Within HSE06 hybrid DFT, cesium lead iodide in Cmcm (-0.8% (001) biaxial strain) is found to have a calculated minimum direct energy gap of 3.152 eV and a median of the energy distribution of optical transitions of 5.484 eV.
molybdenum diselenide in P-6m2 (under 1.5 GPa) was studied in HSE06+D3, where its calculated minimum direct energy gap equals 2.064 eV and its median of the energy distribution of optical transitions equals 4.855 eV. When MoSe2 (2H, P63/mmc) at ambient pressure is measured, the smallest direct gap is 1.69 eV (single crystal, 77 K, A exciton series limit, E perpendicular to c, exciton absorption series).
Mg3CrO6 in R3 (on the lattice of Mg3MoO6) was studied in HSE06 hybrid DFT, where its calculated minimum direct energy gap equals 2.136 eV.
BST50 in P4mm was studied in DFT (PBEsol), where its calculated minimum direct energy gap equals 2.193 eV. When BaSrTi2O6 (alloy, Pm-3m) is measured, the smallest direct gap is 3.96 eV (film, optical transmittance).
Within HSE06 hybrid DFT, Ge2TiCl7F in Cm is found to have a calculated minimum direct energy gap of 2.526 eV and an orientationally averaged effective hole mass (harmonic average) of 2.231 m0.
Within DFT-LDA, chlorine in Cmce (under 6 GPa) is found to have a calculated minimum direct energy gap of 1.892 eV.
C3H6CrN2O6 in P21/m (at 2 GPa) was studied in HSE06 hybrid DFT, where its calculated minimum direct energy gap equals 2.784 eV.
Within ωB97X, Mg4AlGaO7 in P63/mmc is found to have a calculated minimum direct energy gap of 9.961 eV.
InSeCl7 in P1 (at 4 GPa) was studied in TM, where its calculated minimum direct energy gap equals 3.110 eV.
Ga6P4SbAs in C222 was studied in GW (G0W0@r2SCAN), where its calculated minimum direct energy gap equals 1.629 eV.
Cd2HfTiO6 in R3 (+3% strain along the [0001] axis, no transverse cell relaxation) was studied in HSE06 hybrid DFT, where its calculated minimum direct energy gap equals 4.503 eV, its strain energy equals 6.375 meV per atom and its tension-positive uniaxial stress equals 5.796 GPa.
Within DFT-LDA, α-Al4SiC4 (-3% biaxial strain in (0001), no Poisson relaxation) is found to have a calculated minimum direct energy gap of 1.800 eV. In experiments on unstrained Al4SiC4 (hexagonal wurtzite-type Al4SiC4, P63mc), the smallest direct gap is 3.2 eV (phase modulated spectroscopic ellipsometry).
Within PBEsol+D3, C10H7F2N3O in P-1 (under 0.5 GPa) is found to have a calculated minimum direct energy gap of 3.209 eV.
wurtzite cadmium sulfide (+2% (10-10) biaxial strain) was studied in HSE06@PBE, where its calculated minimum direct energy gap equals 1.963 eV. Experiment gives unstrained CdS (P63mc) a band gap of 2.42 eV.
Within DD-RSH-CAM, argon in R-3m (under 2 GPa) is found to have a calculated minimum direct energy gap of 14.54 eV. When Ar (Fm-3m) at ambient pressure is measured, the band gap is 14.2 eV (exciton series limit in absorption and reflection).
Within r2SCAN+D3(BJ), C6H6Ga2F2O4 in P-1 is found to have a calculated minimum direct energy gap of 3.902 eV.